DFT results

ordered Si2.5Ge0.5C2 (P3m1, trigonal), at 8 GPa
functional: DFT-PBEsol
volume per atom: 11.4 Å³/atom

TaW4 intermetallic (C2/m, monoclinic), -2.4% biaxial strain in the (001) plane
functional: DFT-PBE
volume per atom: 16.0 Å³/atom

ordered In0.5Ga0.5AlS3 (R3, rhombohedral)
functional: SevenNet-l3i5 (machine-learned potential)
volume per atom: 19.2 Å³/atom

antiperovskite TlTi3C
functional: DFT-PBE
volume per atom: 15.5 Å³/atom

ordered Sc0.5Al0.5N (Pna2_1, orthorhombic)
functional: DFT-PBEsol
volume per atom: 11.9 Å³/atom

CdZn2Se3 (cadmium zinc selenide) (P3m1, trigonal)
functional: DFT-r2SCAN
volume per atom: 24.5 Å³/atom

AlB3N4 (Imm2, orthorhombic), at 2 GPa
functional: GFN1-xTB (tight binding)
volume per atom: 10.2 Å³/atom

Cs3ZnBr5 (I4/mcm), -1.5% biaxial strain in the (001) plane
functional: DFT-PBEsol
volume per atom: 37.3 Å³/atom

hcp Cr (P6_3/mmc, hexagonal)
functional: PET-OMAD-S (machine-learned potential)
volume per atom: 11.5 Å³/atom
experiment: Cr (Im-3m): volume = 11.99 Å³/atom (diffraction)

PbZnTe2 (lead zinc telluride) (I4/mcm, tetragonal)
functional: DFT (LDA)
volume per atom: 27.0 Å³/atom

GeSi2N4 (Imma), -0.8% biaxial strain in the (001) plane
functional: GFN1-xTB (tight binding)
volume per atom: 9.3 Å³/atom

K4MgFe3F12 (potassium magnesium iron fluoride) (Cmmm, orthorhombic)
functional: PBE+U
volume per atom: 14.4 Å³/atom

GaAl2P3 (I-4m2)
functional: GFN1-xTB (tight binding)
volume per atom: 21.8 Å³/atom

MoAs2 (C2/m)
functional: DFT-r2SCAN
volume per atom: 17.0 Å³/atom
experiment: MoAs2 (C2): volume = 16.77 Å³/atom (diffraction)

CaCO3 (Pnma, orthorhombic)
functional: PET-OMAD-S (machine-learned potential)
volume per atom: 12.3 Å³/atom
experiment: volume = 11.35 Å³/atom (diffraction)

CrGeTe2 (Pnnm, orthorhombic), +1.6% biaxial strain in the (001) plane
functional: DFT-PBE
volume per atom: 25.9 Å³/atom

HfPtSe4 (hafnium platinum selenide) (C2/m, monoclinic)
functional: rev-vdW-DF2
volume per atom: 23.5 Å³/atom

WMo3N4 (P2/m), +1% uniaxial strain along [010]
functional: DFT-PBEsol
volume per atom: 9.9 Å³/atom

ordered HgS0.8Se0.2 (R3m, rhombohedral)
functional: PET-OMAD-S (machine-learned potential)
volume per atom: 26.0 Å³/atom

CdHg2Te3 (P3m1)
functional: DFT-PBEsol
volume per atom: 34.7 Å³/atom

GeSi11 (Pmm2), +1% uniaxial strain along [010]
functional: DFT-PBEsol
volume per atom: 20.5 Å³/atom

PbSnO3 (lead tin oxide) (P4mm, tetragonal)
functional: DFT (LDA)
volume per atom: 13.3 Å³/atom
experiment: PbSnO3 (Fd-3m): volume = 15.39 Å³/atom (diffraction)

ordered Mg0.25Cd0.5Zn0.25Se (Cm, monoclinic)
functional: PET-OMat-S (machine-learned potential)
volume per atom: 27.5 Å³/atom

RbYV2O6 (rubidium yttrium vanadium oxide) (P4/mmm, tetragonal)
functional: DFT-PBE
volume per atom: 11.4 Å³/atom